orthorhombic CaGeO3 perovskite; hybrid DFT (HSE06); calculated E_gap 3.83 eV
ST12 Ge, uniaxially strained by +2.4% along [110]; DFT-PBEsol (remark: doubtful: the k-points may have missed a band edge, or a crossing of bands); calculated E_gap 0.28 eV
orthorhombic tridymite (SiO2) (C2221), +1% uniaxial strain along [100], other dimensions held; PBE0@PBE; calculated E_gap 8.09 eV; vs experiment: unstrained SiO2 (quartz, P3121): band gap 9.0 eV (approximate)
SnSi3O8 (P3m1); DFT (r2SCAN); calculated E_gap 3.67 eV
wurtzite InP; HSE03; calculated E_gap 1.27 eV; vs experiment: InP (P63mc): band gap 1.42 eV (nanostructure, 300 K, photoluminescence)
InGaN2 (#156); GW (G₀W₀@PBE); calculated E_gap 0.90 eV; vs experiment: In0.5Ga0.5N (alloy, wurtzite, P63mc): band gap 1.75 eV (film, 295 K, optical absorption)
PtHfS2Se2 (#156); PBE0@PBE; calculated E_gap 1.83 eV
SnZrSr2O6 (#124); HSE06@PBE; calculated E_gap 5.26 eV
CuOs2LiO6 (#155); DFT-PBE; calculated E_gap 0.00 eV
Au6Cs4S5 (#157), uniaxially strained by -0.5% along [11-20]; DFT-PBEsol; calculated E_gap 2.22 eV
NbW2MoSi8 (Cmmm); DFT-PBEsol; calculated E_gap 0.00 eV
wurtzite AlN (#186); PBEsol0; calculated E_gap 6.34 eV; vs experiment: band gap 6.28 eV (hexagonal, 0 K)
Au3In4Sn2 (P-3m1), +2.25% uniaxial strain along [0001], other dimensions held; DFT (LDA); calculated E_gap 0.00 eV
2H-WSSe; HSE06@PBE; calculated E_gap 1.24 eV; vs experiment: WSSe (P3m1): optical gap 1.9 eV (film, 1 layer, 0 K, photoluminescence)
Cd4Pt3 (#12), -1.5% biaxial strain parallel to (001); DFT (r2SCAN); calculated E_gap 0.00 eV
LuCaBaAsO6 (#216); hybrid DFT (HSE06); calculated E_gap 4.82 eV